Within hybrid DFT (HSE06), LaGaSe2 (Pmn21, No. 31) is found to have a cell volume per atom of 24.9 Å³ per atom. Al2PSb (P3m1, No. 156) was studied in PET-OMat-S (machine-learned potential), where its average κL at 300 K equals 25.81 W/mK, its κ_lat ⊥ c at 300 K equals 29.34 W/mK, its κL along the c axis at 300 K equals 18.74 W/mK and its Tr(κL)/3 at 300 K with zero isotopic mass variance equals 26.21 W/mK. Within PBE0-1/3, KScSeTe (R3m, No. 160) is found to have a calculated min. direct gap of 3.683 eV. Within PET-OMAD-S (machine-learned potential), In2GaAl2As5 (I-4m2) is found to have a GH of 29.61 GPa, a VRH-averaged elastic modulus E of 76.36 GPa, an elastic constant C11 of 107.5 GPa, an elastic constant C12 of 26.64 GPa, an elastic constant C13 of 47.44 GPa and an elastic constant C33 of 86.60 GPa. NiAu3 (P4/mmm, No. 123) was studied in OFR2, where its density of states N(E) averaged over approximately EF ± 0.2 eV equals 0.611 states/eV per atom and its mean magnitude of the group velocity on the Fermi surface equals 4.314 10⁵ m/s. W2GaP (P4mm) was studied in HSEsol, where its cell volume per atom equals 14.2 Å³ per atom. In experiments on unstrained CdGeP2 (I-42d), the band gap is 1.8 eV. Within hybrid DFT (HSE06), chalcopyrite CdGeP2 (I-42d) (-1% uniaxial strain along [001]) is found to have a calculated min. direct gap of 1.672 eV, an E(ε) − E(0) of 0.433 meV per atom and a uniaxial stress (tension positive) of -0.609 GPa. NbZr2C (Cmcm, No. 63) (ε_biax = +3% in the (010) plane) was studied in PET-OMat-S (machine-learned potential), where its cell volume per atom equals 17.3 Å³ per atom. Within DFT (r2SCAN), Tl2LiIrCl6 (I4/m) is found to have an E_f of -1.17 eV per atom. RbKSe (F-43m, No. 216) was studied in PET-OMat-S (machine-learned potential), where its lowest Γ-point phonon frequency excluding acoustic modes (imaginary reported as negative) equals 93.36 cm-1, its average κL at 300 K equals 1.148 W/mK and its Tr(κL)/3 at 300 K with zero isotopic mass variance equals 1.153 W/mK. MgLu3O (Pm-3m, No. 221) was studied in DFT (r2SCAN), where its cell volume per atom equals 20.6 Å³ per atom. Ba2SiS2Se2 (P21/m, No. 11) was studied in PET-OMat-S (machine-learned potential), where its bulk modulus equals 27 GPa. YCuS2 (R-3m, No. 166) was studied in PBEsol+U, where its static εr equals 9.9. Within DFT-PBEsol, SrP4 (P21/c) is found to have a lowest Γ-point phonon frequency excluding acoustic modes (imaginary reported as negative) of 30.78 cm-1. Within r2SCAN+D3(BJ), Zr2Sn3S7Se3 (P3m1, No. 156) is found to have an E_f of -1.03 eV per atom. Within DFT (r2SCAN), SrHgSi (P63/mmc, No. 194) is found to have a calculated band gap Eg of 0.00 eV. KAgZn3SO3 (Cm, No. 8) was studied in DFT-PBEsol, where its bulk modulus equals 53 GPa. Hf2SiN4 (P-3m1, No. 164) (lattice parameters set to Hf2CN4 values) was studied in WC, where its calculated band gap Eg equals 0.00 eV. Hg3Mg2Zn2Se7 (P1, No. 1) was studied in DFT-PBEsol, where its E_f equals -0.61 eV per atom. Within DFT (LDA), Ni2PtSe6 (R-3, No. 148) is found to have a cell volume per atom of 18.3 Å³ per atom. Experimentally, SiSe2 (phase not stated) has a band gap of 2.4 eV. Within DD-r2SCANH, SiSe2 (I-42d, No. 122) is found to have a calculated band gap Eg of 3.78 eV. PbSi5 (C2/m) was studied in ωB97X, where its calculated min. direct gap equals 5.032 eV. Within HISS, Na2Ga2TeSe3 (C2, No. 5) is found to have a bulk modulus of 31 GPa. SrGeS2 (R-3m, No. 166) was studied in DFT (LDA), where its lowest Γ-point phonon frequency excluding acoustic modes (imaginary reported as negative) equals 65.60 cm-1. Within hybrid DFT (HSE06), TiTaWAl (Pmmm, No. 47) is found to have a lowest Γ-point phonon frequency excluding acoustic modes (imaginary reported as negative) of 108.0 cm-1. HfNi4Cu (F-43m, No. 216) was studied in WC (remark: doubtful: it includes the strain energy of another functional's geometry), where its E_f equals -0.40 eV per atom. Within DFT-PBEsol, Y2Au3Zn (R-3m, No. 166) is found to have a cell volume per atom of 19.8 Å³ per atom. When unstrained WIr (Pmma) is measured, the volume is 14.78 Å³/atom (diffraction). Within DFT-PBEsol, B19 WIr (ε_biax = -1.5% in the (100) plane) is found to have a cell volume per atom of 14.4 Å³ per atom. Within DFT (r2SCAN), Zn2Si2PAs3 (C2, No. 5) (ε_biax = +3% in the (001) plane) is found to have a lowest Γ-point phonon frequency excluding acoustic modes (imaginary reported as negative) of 89.22 cm-1, an ε∞ (isotropic average) of 10.96 and an orientationally averaged refractive index in the long-wavelength limit of 3.310. In experiments on GeS2 (Fdd2), a = 11.66, b = 22.34, c = 6.86 Å (diffraction, on the paper's own axes). In experiments on unstrained GeS2 (orthorhombic, Fdd2), the density is 2.94 g/cm³ (single crystal). Within DFT-PBEsol, GeS2 (Fdd2) (+0.8% uniaxial strain along [010]) is found to have a unit-cell parameter a of 10.99 Å, a cell parameter along the b axis of 22.73 Å, a unit-cell parameter c of 7.971 Å, a mass per unit volume of 2.737 g/cm^3, a nearest-neighbor distance averaged over all atoms of 2.230 Å and a smallest first-neighbour distance of sulfur of 2.228 Å. In2Al5P7 (R3m, No. 160) was studied in PET-MAD-S 1.6 (machine-learned potential), where its bulk modulus equals 75 GPa. Within LDA (VWN), VAu (P4/nmm) (at 4 GPa) is found to have a density of states N(E) averaged over approximately EF ± 0.2 eV of 1.362 states/eV per atom, a mean magnitude of the group velocity on the Fermi surface of 2.063 10⁵ m/s, a spin polarisation of the electronic states near the Fermi level of 4.61 % and a largest atomic spin magnetic moment of 0.215 μB.